Simulation summary

Compound, Symmetry, Case, experiment, Functional, Theoretical bandgap [eV]
Si, "C2/m, #12", P = 1 GPa, Si (Fd-3m) at ambient pressure: band gap = 1.1 eV (bulk), DFT-r2SCAN, 0.41
Au₂HgGeTe₄, "I4̄2m, #121", -, -, r2SCAN+SOC, 0.00
YbNi2Si2, I4/mmm, -0.75% biaxial strain in the (100) plane, -, DFT-HSE06, 0.00
ordered SrSe₀.₆S₀.₂Te₀.₂, "Cm, #8", -, -, DFT-PBEsol, 1.91
Ga₃B₂P₅, "R3m, #160", cell parameters taken from Ga₃B₂As₅, -, HISS+SOC, 1.67
NbCrCo, "Imma, #74", P = 3 GPa, -, DFT-HSE06, 0.00
ordered Mg₀.₂₅Cd₀.₇₅S₀.₇₅Se₀.₂₅, "P3m1, #156", "biaxial ε∥ = -1.2%, (0001) plane", -, r2SCAN+D4, 1.48
CaAcGaO₄, "I4mm, #107", cell parameters taken from SrAcGaO₄, -, DFT-HSE06, 4.83
AlInWO₆, "P312, #149", -, -, DFT-HSE06, 3.76
HfSiO₄, "P6₃mc, #186", -, HfSiO4 (amorphous): band gap = 6.0 eV, DFT-PBEsol, 4.92
Sr₂Hf₃S₈, "C2/m, #12", -, -, rSCAN, 2.03
MgTe, "Fm3̄m, #225", "(111) biaxial strain, ε∥ = +4.5%, ε⊥ = 0", unstrained MgTe (F-43m): band gap = 3.6 eV, M06-SX, 0.97